Calculations on VInPF6 (space group P3) with LDA yield a theoretical band-gap energy of 1.23 eV. With PBEsol, we obtain for Ba2MgSeO6 (space group Fm-3m) a bulk modulus of 130 GPa. Calculations on BaTiO₃ (space group C222₁) with PBEsol (remark: without LO-TO splitting) yield a highest phonon wavenumber at q = 0 (without LO–TO splitting) of 784 cm-1. Experiment gives BaTiO3 (P4mm) a highest zone-centre phonon of 515 cm⁻¹ (single crystal, Raman). Calculations on Si4C3Ge (space group P-43m) (-3% biaxial strain in the (001) plane) with PBEsol yield a bulk resistivity at room temperature of 37.5 micro-ohm cm. With PBEsol, we obtain for BaSrBi₂O₂S₃ (space group Cm) a volume of 23.1 Å³/atom. With PBEsol, we obtain for Na₂TlInF₆ (space group R3) a C33 of 43.14 GPa, a C44 of 12.89 GPa, a Poisson's ratio (Hill) of 0.332, a speed of sound (longitudinal, polycrystalline) of 3.180 km s⁻¹, a S-wave velocity of the polycrystalline material of 1.596 km s⁻¹ and an elastic Debye temperature θ_D of 210.8 K. With optPBE-vdW, we obtain for EuRhSi (space group P4/nmm) a magnetic moment per atom of 2.40 μB/atom. With RS-DDH, we obtain for LuAlCO (space group R3̄m) (same cell size and shape as ScAlCO) a theoretical lowest direct bandgap of 2.046 eV. With MACE-MPA-0 (machine-learned potential), we obtain for BaSrCa2S8 (space group P2) a volume of 26.0 Å³/atom. Calculations on ZnCdGa₄O₈ (space group F4̄3m) with LMBJ (remark: doubtful) yield a direction-averaged hole mass m_h (harmonic mean) of 1.450 m_e. With rev-vdW-DF2, we obtain for TiAl (space group P2₁/m) a volume of 16.0 Å³/atom. Calculations on PbMgSeTe (space group R3m) with SCAN yield a direction-averaged hole mass m_h (harmonic mean) of 0.280 m_e. Calculations on GeS (space group P3m1) (+2% isotropic strain within the (0001) plane) with rev-vdW-DF2 yield a strain energy per atom of 4.203 meV/atom and an average in-plane normal stress (+ tensile, − compressive) of 1.410 GPa. Calculations on NbMnPt2 (space group I4/mmm) with SevenNet-l3i5 (machine-learned potential) (remark: not the ground state; without LO-TO splitting) yield a highest phonon wavenumber at q = 0 (without LO–TO splitting) of 229 cm-1. Calculations on Ca₄P₂ClI (space group R3̄m) with PBEsol yield a formation energy of -1.62 eV atom⁻¹. With PBEsol, we obtain for Au₃CoNi₂O₆ (space group C2/m) (remark: not the ground state) a magnetic moment per atom of 0.15 μB/atom. Calculations on RhNi2Al3 (space group P-3m1) with r2SCAN+rVV10 yield a volume of 12.3 Å³/atom. With r2SCAN, we obtain for ScPd₂Zn (space group P4/mmm) a mean density of states in a window of roughly ±0.2 eV centred on E_F of 0.595 states/eV per atom, an average Fermi velocity of 4.099 10⁵ m/s, an intraband plasma frequency ω_p (isotropic average) of 4.858 eV, a Drude ħω_p (ab-plane component) of 3.814 eV, a Drude plasma energy ħω_p along the c axis of 6.458 eV and a mean ρ_0 × λ over crystal directions of 12.22 10⁻¹⁶ Ω m². With r2SCAN-L, we obtain for Au₅Si (space group P6̄2m) a mean density of states in a window of roughly ±0.2 eV centred on E_F of 0.320 states/eV per atom. Calculations on PtGe (space group P4/nmm) with BLYP yield a formation energy of -0.30 eV atom⁻¹. Experiment gives PtGe (Pnma) a formation enthalpy of -91 kJ/mol (by direct synthesis calorimetry). Calculations on BaAs2Sb (space group C2/m) with PBEsol yield a formation energy of -0.57 eV atom⁻¹. Calculations on AlIr₂Sn₂ (space group P3̄m1) with PBEsol yield a resistivity–mean free path product in the basal plane of 17.05 10⁻¹⁶ Ω m², a ρλ along the c-axis of 32.40 10⁻¹⁶ Ω m², a Poisson's ratio (Hill) of 0.344, a speed of sound (longitudinal, polycrystalline) of 4.431 km s⁻¹, a S-wave velocity of the polycrystalline material of 2.158 km s⁻¹ and an elastic Debye temperature θ_D of 275.4 K. Calculations on LaRuNi (space group Imma) with PBEsol (remark: without LO-TO splitting) yield a highest phonon wavenumber at q = 0 (without LO–TO splitting) of 245 cm-1. Calculations on LaHfPd2 (space group P4/mmm) with MACE-MPA-0 (machine-learned potential) yield a volume of 21.5 Å³/atom. Calculations on K6O2Se (space group P-31m) with LDA yield an electron band mass of 0.34 m_e. Calculations on Sr₂AgZn (space group Amm2) with BEEF-vdW yield a formation energy of -0.29 eV atom⁻¹. Calculations on Ag₂CuSnS₄ (space group I4̄) with PBEsol yield a bulk modulus of 72 GPa. Calculations on In₃GaSeS₃ (space group Pm) (-3% isotropic strain within the (001) plane) with r2SCAN yield a lowest optical phonon frequency at Γ (imaginary shown as negative) of 45.08 cm-1. With PBEsol, we obtain for LaIr₂P₂ (space group I4/mmm) (under an applied pressure of 6 GPa) a volume of 16.6 Å³/atom. Calculations on RbN₃ (space group P4/mmm) with PBEsol yield a static relative permittivity of 6.3. Calculations on MgCo₅ (space group P6̄2m) (same cell size and shape as MgRh₅) with LDA yield a mean density of states in a window of roughly ±0.2 eV centred on E_F of 1.580 states/eV per atom and a spin polarisation in the vicinity of the Fermi level of -77.34 %. Calculations on PdPtH6 (space group R-3) (+1.6% biaxial strain in the (10-10) plane) with r2SCAN yield a volume of 8.7 Å³/atom.